| crystal | space group | lab value | theory | average volume per atom [A^3/atom] |
|---|---|---|---|---|
| rhombohedral aluminum | R-3m | Al (Fm-3m): volume 16.60 Å³/atom (diffraction) | AM05 | 16 |
| ZrW5N6 | P-3m1 | - | PBEsol | 10 |
| monoclinic Cd3HgSTe3 | Pm | - | PBEsol | 32 |
| tetragonal MoNiAl2 | P4mm | - | r2SCAN | 14 |